Calculated properties

Crystal, Symmetry, Case, Theory, Result, experiment
triclinic C3H6N10O3, "P1, #1", 2 GPa, TASK, calculated minimum direct band gap 1.793 eV, -
monoclinic FePd2Ni intermetallic, "P2/m, #10", -, vdW-DF-C09, "Poisson's ratio (Voigt–Reuss–Hill average) 0.328; speed of sound (longitudinal, polycrystalline) 5.540 km s⁻¹; transverse sound velocity v_t of the polycrystalline aggregate 2.805 km s⁻¹; Θ_D (elastic) 397.8 K", -
MgZnHg2Te4, I-42m, +1% biaxial strain in the (001) plane, HSE06, cell length a 6.515 Å; lattice constant c 12.62 Å; D_calc 6.207 g/cm^3; average nearest-neighbour interatomic distance 2.736 Å; shortest Zn–neighbor distance in the first coordination shell 2.679 Å; maximum first-shell Zn–neighbour separation r_max 2.679 Å, -
rhombohedral CoFe3 intermetallic, "R-3m, #166", -, LDA, net magnetic moment μ 2.19 μB/atom, "Fe0.75Co0.25 (alloy, Im-3m): saturation moment per atom = 2.45 μB (magnetization)"
trigonal Zr3Pd4In2 intermetallic, "P-3m1, #164", 6 GPa, MS1, calculated E_g 0.00 eV, -
tetragonal CoCu8 intermetallic, "I4/mmm, #139", -, PET-OMat-S (machine-learned potential), G_H 52.86 GPa; Young's modulus (Voigt–Reuss–Hill average) 141.6 GPa; elastic stiffness constant C11 235.1 GPa; elastic stiffness constant C12 76.17 GPa; elastic stiffness constant C13 129.2 GPa; elastic stiffness constant C33 183.1 GPa, -
tetragonal Li2BaCrO4 (lithium barium chromium oxide), "I-42m, #121", moments aligned ↑↑↓↓, PBEsol+U, net magnetic moment μ 0.00 μB/atom, -
Cd5HgSTe5, Pmm2, -, MACE-MPA-0 (machine-learned potential), heat of formation -0.45 eV atom⁻¹, -